Computed values

r²SCAN+U predicts that Fe2MoO6 in Pbcn has a magnetic moment per atom of 0.00 μB per atom.
r²SCAN gives LiBiSiS4 in P4/nnc a mean atomic volume of 23.2 Å³/atom.
Boltzmann equation in PET-MAD, on a structure that the potential relaxed and DFT didn't gives Li2BeTiO4 in I-42m (temperature: 300) a κC/(κP + κC) at 300 K (phonon BTE, ML potential) of 1.10 %, a 4ph share of the total scattering rate of heat-carrying phonons at 300 K (phonon BTE with an ML potential) of 3.6 %, a phonon mean-free-path at a normalised accumulated thermal conductivity of 0.5 at 300 K (Peierls–Boltzmann equation, ML interatomic potential) of 47.5 nm, a MLIP lattice thermal conductivity in the a direction at 300 K from the phonon BTE of 32.69 W/m·K, a κph,b (300 K, MLIP + BTE) of 32.69 W/m·K and a κL,c(300 K) from MLIP + phonon BTE of 18.89 W/m·K.
Boltzmann equation in r²SCAN predicts that CdGeTeO6 in P312 (temperature: 300) has a r²SCAN-calculated mean κph at 300 K of 9.2 W/m·K, a lattice thermal conductivity along the least conductive direction at 300 K (BTE, r2SCAN) of 5.90 W/m·K, a ratio of maximum to minimum directional lattice thermal conductivity at 300 K from the Boltzmann transport equation with the r2SCAN functional of 1.83, an average relative linewidth ⟨Γ/ω⟩ at 300 K from the r2SCAN phonon Boltzmann equation of 1.04 % and an off-diagonal fraction κOD/κL at 300 K (BTE, r2SCAN) of 2.14 %.
r²SCAN+U gives AlCrO2(OH)2 in Pm (remark: without LO-TO splitting) a top zone-centre optical mode of 2644 cm⁻¹.
r²SCAN predicts that BaSr2SbN(11-23) surface in P63/mmc (remark: may be polar) has an E_surf of 0.75 J/m2.
r²SCAN predicts that KSbSe2 in C2/c has a compression modulus of 16 GPa.
r²SCAN+rVV10 gives Sr2GaGeO6(311) surface in Fm-3m an E_surf of 1.30 J/m2.
r²SCAN gives Nb2O3 in C2/c a mean atomic volume of 11.3 Å³/atom.
r²SCAN predicts that NaAgZn4Sc2O8 in P63/mmc has a formation energy from the elements of -2.22 eV/atom.
r²SCAN predicts that MoRuP2 in P63/mmc has a shear modulus μ of 100 GPa and a modulus of elasticity of 262 GPa.
r²SCAN gives CdZnSbAs(001) surface in P212121 an E_surf of 0.43 J/m2.
r²SCAN+rVV10 predicts that MgIn2P4 in I-42d (temperature: 300, grain: 20) has a c-axis κ_lat at 300 K from first-principles Boltzmann transport (r²SCAN) of 6.89 W/m·K.
r²SCAN+U predicts that LaLuV2O6 in Pmn21 has a density of 7.33 g/cm^3 and an energy relative to competing phases of 22 meV/atom.
r²SCAN+U predicts that Sm7Mo7O30 in R-3 (remark: 4f levels left out) has a theoretical band gap Eg of 1.01 eV.
r²SCAN predicts that the (104) surface of LaIr2Si2 in I4/mmm has an E_surf of 1.61 J/m2.
HSE gives NaNbSiO5 in Pnma a theoretical smallest direct band-gap energy Eg,dir of 4.96 eV.
DD-RSH-CAM with spin-orbit coupling gives ZnSiAs2 in P-42c a theoretical smallest vertical gap relative to the band gap Eg, both from DD-RSH-CAM of 0.36 eV.
r²SCAN gives NiZnGe in F-43m a shear modulus μ of 37 GPa and a modulus of elasticity of 101 GPa.
r²SCAN+U predicts that Cr2TiV2O10 in P-1 has a compression modulus of 91 GPa.
As measured, FeWO4 (P2/c) has a density of 7.51 g/cm³ (ferberite, natural mineral). r²SCAN predicts that FeWO4 in P2/c has a density of 6.84 g/cm^3, an energy relative to competing phases of 58 meV/atom, a cohesive energy Ec of 5.99 eV/atom and a Fermi-level density of states of 0.15 per eV per atom.
r²SCAN+DMFT at 600 K with no U on the anions and a fixed double counting gives Fe3Sb in Pm-3n (double counting: fixed, bands: r2scan, kelvin: 600, wavelength: 5000) a R(5000 nm) from DMFT of 83 %, a DMFT absorption coefficient at 5000 nm of 27.0 per μm, a DMFT solar absorptance of a flat surface of 43 % and a DMFT luminous transmittance of a 10 nm thick metallic film of 29 %.
Experiment gives NaCoO2 (R-3m) a thermal conductivity of 37 W/(m K) (in the basal plane, 300 K). Boltzmann equation in r²SCAN+U predicts that alpha-NaCoO2 (temperature: 300, grain: 20) has a directionally averaged κL at 300 K (BTE, r2SCAN+U) of 40.73 W/m·K, a κ_lat along the lowest-conductivity axis (T = 300 K, BTE, r²SCAN+U) of 16.12 W/m·K, a lattice thermal conductivity anisotropy κ_max/κ_min at 300 K (r2SCAN+U, BTE) of 3.29, an average phonon linewidth-to-frequency ratio at 300 K from the Boltzmann transport equation with r2SCAN+U of 0.80 %, a κC/(κP + κC) at T = 300 K (r2SCAN+U phonon BTE) of 0.00 % and an average lattice thermal conductivity at 300 K for a grain size of 20 nm (r2SCAN+U) of 14.3 W/m·K.
r²SCAN, intrinsic part, bands filled at 300 K predicts that Bi12AlO20 in I23 has a SHC for spin along the spin-current direction (r2SCAN) of 69 ħ/e S/cm and a spin-Hall conductivity (SHC) at the r²SCAN level of 79 ħ/e S/cm.
r²SCAN predicts that Ti2Ta3V3O16 in P-1 (remark: the magnetic order is undecided) has a site magnetic moment (max.) of 1.49 μ_B, a μ_0M_s of 0.00 T and a min(E_non-FM) − EFM of -5 meV per magnetic atom.
r²SCAN+rVV10 with independent particles and HSE06's gap, at long wavelengths predicts that Zn3Si4H4Br6 in P-3m1 has a long-wavelength birefringence in the independent-particle approximation of 0.260 and a long-wavelength refractive index (IPA) of 2.16.
r²SCAN gives LiBO2(010) surface in Pnma an E_surf of 0.30 J/m2.
r²SCAN+D4 predicts that GeSiAs in R-3m has a density of 4.28 g/cm^3 and an energy relative to competing phases of 64 meV/atom.
r²SCAN+U gives Li3Ti2O5 in Immm a mean atomic volume of 8.7 Å³/atom.
r²SCAN gives Li4MgZn12Al12 in I-43m an energy width of the hyperbolic regime of 0.00 eV, a C* of 3, a lightness index L* of 90, a CIE a* of 0.00, a colour coordinate b* of -3 and a smallest eigenvalue of the plasma frequency tensor of 4.04 eV.
r²SCAN gives scrutinyite-type SnO2(110) surface an E_surf of 1.50 J/m2.
a fit to the RPA's screening (on r²SCAN's bands) gives AlBN2 in I-42d a screening wavenumber of 1.50 Å⁻¹.